DFT results

According to HSE, AcZn2VN4 in I-42m (-1% uniaxial strain along [001]) has a theoretical energy band gap of 2.39 eV. At the optPBE-vdW level, LiFeCl6 in P-1 (with the lattice vectors of LiRuCl6) shows a theoretical energy band gap of 0.17 eV. At the HSE level, monoclinic double perovskite Sr2CrSbO6 in C2/m shows a theoretical energy band gap of 3.12 eV. At the RS-DDH level, Ga2AlPAs2 in P3m1 ((0001)-plane biaxial strain: -0.75%) shows a theoretical energy band gap of 1.73 eV. At the HSE level, NiAl2 in P-62m (with the lattice vectors of IrAl2) shows a theoretical energy band gap of 0.00 eV. According to HLE16, CuAgCdSiSe2Te2 in P1 has a theoretical energy band gap of 1.19 eV. According to HSE, Ni2MoWGe4Si4 in C222 (with the lattice vectors of Ti2MoWGe4Si4) has a theoretical energy band gap of 0.00 eV. At the r²SCAN level, CsAgSiC in Ama2 shows a theoretical energy band gap of 1.38 eV. At the evGW0@r²SCAN level, B3N2P in Imm2 (+3.6% biaxial strain in the (100) plane) shows a theoretical energy band gap of 1.44 eV. According to HSE, AlGa3S2Se4 in Cm has a theoretical energy band gap of 2.86 eV. At the r²SCAN level, Ag4PbSiS6 in Cm shows a theoretical energy band gap of 0.16 eV. At the HSE level, HfPtO4 in I41md shows a theoretical energy band gap of 2.78 eV. At the AM05 level, Sr3STe2 in P-3m1 shows a theoretical energy band gap of 1.66 eV. According to LAK, GeP (germanium monophosphide) in P-3m1 (with the lattice vectors of SiP) has a theoretical energy band gap of 0.24 eV. Experimentally, unstrained GeP (C2/m) has a band gap of 0.9 eV. According to vdW-DF2, Ca2SF2 in P-3m1 (under +1.5% shear between [0001] and [1-100]) has a theoretical energy band gap of 3.26 eV. According to HSE, Zr2WMo3 in R-3m has a theoretical energy band gap of 0.00 eV.